ωB97X predicts that tetragonal Al2 Ga1 N3 in I4/mmm (-2.4% biaxial strain parallel to (001), zero out-of-plane strain) has a calculated min. direct gap of 10.65 eV. As measured, Al2 Ga1 N3 (alloy, P63mc) has a band gap of 4.87 eV (film, optical transmittance and reflectance). HSE06 predicts that GaAl3N4 in Cm (-1.5% biaxial strain in the (001) plane, other dimensions held) has a calculated min. direct gap of 5.164 eV. When Al0.75Ga0.25N (alloy, wurtzite, P63mc) is measured, the band gap is 5.25 eV (film, 300 K, deep-UV photoluminescence). r2SCAN predicts that Mg2Zn5S7 in R3m has a cell volume per atom of 20 Å3/atom. PET-OMAD-S (machine-learned potential) predicts that tetragonal ordered Zn0.2Cd0.8Se in I-4 has a formation energy per atom of -0.6 eV/atom. Stillinger-Weber (force field) predicts that tetragonal ordered ZnS0.25Se0.75 in I-42m (uniaxially strained by -1% along [001]) has a strain energy per atom of 0.485 meV per atom and a uniaxial stress σ (positive in tension) of -0.694 GPa. HSE06 gives tetragonal Be1 Mg3 O1 P2 in P4/mmm an effective mass of electrons of 0.38 m₀. r2SCAN predicts that monoclinic Ge6 Hf1 Ta1 Ti1 in P2 (under an applied pressure of 1.5 GPa) has a unit cell dimension a of 4.960 angstrom, a b-axis lattice constant of 6.832 angstrom, a c lattice constant of 4.970 angstrom, a ρ of 9.574 g/cc, a mean NN distance of 2.667 angstrom and a d_min(Ta–first shell) of 2.686 angstrom. r2SCAN gives monoclinic ordered Cd0.25Zn0.75WO4 in P2 (remark: without LO-TO splitting) a highest optical phonon frequency at Γ of 901 cm-1. PBEsol gives HfZr2BC in C2/c (remark: doubtful: it relaxed to a cell whose proportions differ from the given one's by over 8%) a cell volume per atom of 16 Å3/atom. r2SCAN predicts that trigonal Cl6 Na2 Ti1 in P-3m1 (remark: doubtful: two programs disagree under PBEsol) has a c lattice constant of 5.963 angstrom. PET-OMat-S (machine-learned potential) predicts that tetragonal Cd1 Ge1 Mn2 in I4mm has a formation energy per atom of 0.1 eV/atom. PBEsol gives LiAgAl2Se4 in I-42m (+3.6% shear strain between [110] and [001]) a lowest zone-centre optic mode frequency (negative when imaginary) of 53.71 cm-1, a mean high-frequency relative permittivity of 6.101 and a zero-frequency electronic refractive index (directional average) of 2.470. HISS gives tetragonal Hf1 Ru1 Si2 Ti1 in I-4m2 a D(E) averaged from about 0.2 eV below to about 0.2 eV above E_F of 0.367 states/eV per atom, a G_H of 77.31 GPa, an aggregate Young's modulus Y (VRH) of 204.9 GPa, a c11 of 276.2 GPa, a c12 of 146.9 GPa and a c13 of 143.4 GPa. PBEsol predicts that MgHfZn in P4/nmm has a lowest zone-centre optic mode frequency (negative when imaginary) of 88.22 cm-1. r2SCAN predicts that tetragonal B1 Mg1 N2 Na1 in I-4m2 (uniaxially strained by -1.5% along [001]) has a lowest zone-centre optic mode frequency (negative when imaginary) of 173.8 cm-1, a mean high-frequency relative permittivity of 2.916, a zero-frequency electronic refractive index (directional average) of 1.708 and a double refraction (n_e − n_o) of 0.203. r²SCAN+D4 gives tetragonal Al1 B1 O4 Zn1 in I-4 (+0.8% (001) biaxial strain) a lowest zone-centre optic mode frequency (negative when imaginary) of 184.3 cm-1, a mean high-frequency relative permittivity of 2.976, a zero-frequency electronic refractive index (directional average) of 1.725 and a double refraction (n_e − n_o) of -0.009. HSE06 predicts that orthorhombic Hf1 N4 Nb1 Ti2 in Cmmm (remark: doubtful: it includes the strain energy of another functional's geometry) has a formation energy per atom of -1.6 eV/atom. r2SCAN gives ScTaB2 in Amm2 a calculated bandgap of 0.0 eV. PET-OMAD-S (machine-learned potential) gives monoclinic Ca6 S3 Se1 Te2 in C2 a cell volume per atom of 26 Å3/atom. PBE0+SOC predicts that InAl2As2Sb in Cm has a cell volume per atom of 27 Å3/atom. PBEsol+D3 gives trigonal As1 Cl1 Se1 in P3m1 a lowest zone-centre optic mode frequency (negative when imaginary) of 123.5 cm-1. HSE06+D3(BJ) predicts that ZrOHI in R-3m (at 4 GPa) has a calculated bandgap of 3.0 eV. MACE-MPA-0+D3(BJ) (machine-learned potential) gives 2-MnP4 in P-1 (-2% (010) biaxial strain) a lowest zone-centre optic mode frequency (negative when imaginary) of 101.2 cm-1. LDA predicts that trigonal As2 Cd1 O6 in P-31m (fixed MgAs2O6 cell) has a calculated bandgap of 2.9 eV.